We ran PBEsol+DMFT on a sheet of Ni2Al2Se5 (P-3m1, No. 164) (2L) (remark: not the ground state) and found that its computed E_gap is 0.0 eV.
We ran r2SCAN+SOC on a (11-20)-oriented La2SbSe surface (R-3m, No. 166) (8.9 Å thick film) and found that its computed E_gap is 0.0 eV.
We ran HSE06 on half-Heusler TmNiSb and found that its computed E_gap is 0.0 eV. As measured, it has a band gap of 0.26 eV (polycrystal, 97% dense, Arrhenius fit of the intrinsic resistivity above 750 K).
When chalcopyrite ZnSnN2 (I-42d) is calculated with HSE12, the computed E_gap is 1.6 eV.